tetragonal palladous oxide in P4<sub>2</sub>/mmc by hybrid DFT (HSE06) => calculated bandgap energy 0.89 eV [measured: band gap 1.0 eV]
rhombohedral In<sub>2</sub>SeS in R3m by hybrid DFT (HSE06) => calculated bandgap energy 1.23 eV
zinc-blende ZnSe in F-43m, under biaxial strain of +2% in the (111) plane by DFT-PBE => calculated bandgap energy 0.94 eV [measured: unstrained ZnSe (F-43m): band gap 2.7 eV (bulk)]
zinc-blende InP in F-43m, -1% biaxial strain in the (001) plane by HSE06@PBE => calculated bandgap energy 1.08 eV [measured: unstrained InP (cubic, F-43m): band gap 1.34 eV (293 K)]
trigonal GeBi<sub>2</sub>Sb<sub>2</sub>Te<sub>7</sub> in P-3m1, under uniaxial strain of +1.5% in the [11-20] direction by HSE06@PBE (remark: doubtful: the step to a band edge, which was taken from another method's bands, may not hold here) => calculated bandgap energy 0.36 eV
Hf6C5 in C2/m, +2.4% biaxial strain in the (001) plane, other dimensions held by DFT-PBEsol => calculated bandgap energy 0.00 eV
Sn<sub>2</sub>HfSe<sub>6</sub>, 2D sheet by PBE+SOC => calculated bandgap energy 0.16 eV
monoclinic W<sub>4</sub>Se<sub>7</sub>S in Cm by GFN1-xTB (tight binding) => calculated bandgap energy 1.37 eV
MnSb<sub>2</sub>Se<sub>2</sub>Te<sub>2</sub>, 2D sheet by DFT (LDA) => calculated bandgap energy 0.25 eV
trigonal Sn<sub>2</sub>GeSi in P3m1, at p = 4.5 GPa by PBEsol0 => calculated bandgap energy 1.04 eV
rhombohedral Cs<sub>6</sub>OCl<sub>4</sub> in R-3c, under uniaxial strain of +1.6% in the [11-20] direction by PBE0@PBE => calculated bandgap energy 4.44 eV
CuAu-ordered Ga<sub>2</sub>PAs by GW (G₀W₀@LDA) => calculated bandgap energy 1.73 eV [measured: Ga2PAs (alloy, F-43m): band gap 2.0 eV (300 K)]
Ti2Si3C5 in P3m1, +2.4% uniaxial strain along [1-100] by GW (G₀W₀@PBE) => calculated bandgap energy 1.42 eV
tetragonal Ni<sub>2</sub>CoRuSi<sub>8</sub> in P4mm, under biaxial strain of -4.5% in the (100) plane by DFT-PBEsol => calculated bandgap energy 0.00 eV
tetragonal zirconium(IV) oxide (ZrO<sub>2</sub>) in P4<sub>2</sub>/nmc, under uniaxial strain of +1.5% in the [110] direction by HSE06@PBE => calculated bandgap energy 5.96 eV [measured: unstrained ZrO2 (tetragonal, P42/nmc): band gap 5.8 eV]
orthorhombic TaSbO<sub>5</sub> in Pmma, at p = 8 GPa by HSE06@PBE => calculated bandgap energy 2.20 eV
Ga4TeSe3 in P3m1 by PBE+D3(BJ) => calculated bandgap energy 0.51 eV
monoclinic W<sub>4</sub>Se<sub>7</sub>Te in Pm, under biaxial strain of +0.8% in the (001) plane by HSE06@PBE => calculated bandgap energy 1.29 eV
hexagonal AlB<sub>3</sub>N<sub>4</sub> in P-6m2, at p = 1 GPa by r²SCAN+D4 => calculated bandgap energy 2.88 eV
hexagonal WNbSe<sub>2</sub>Te<sub>2</sub> in P-6m2, -1.5% uniaxial deformation along [11-20], cell otherwise fixed by rev-vdW-DF2 => calculated bandgap energy 0.00 eV
ScGaAl2N4 in P-42m by WC => calculated bandgap energy 2.91 eV
Ta2O5 in Pbam, +1.2% shear strain between [100] and [010] by HSE06@PBE => calculated bandgap energy 4.82 eV [measured: unstrained Ta2O5 (Amm2): band gap 4.0 eV (powder, diffuse reflectance)]
tetragonal Al<sub>5</sub>Rh<sub>4</sub>Pt in P4/m by DFT (r2SCAN) => calculated bandgap energy 0.00 eV
triclinic SnGeSi<sub>2</sub>O<sub>8</sub> in P1 by HSE06@PBE => calculated bandgap energy 4.93 eV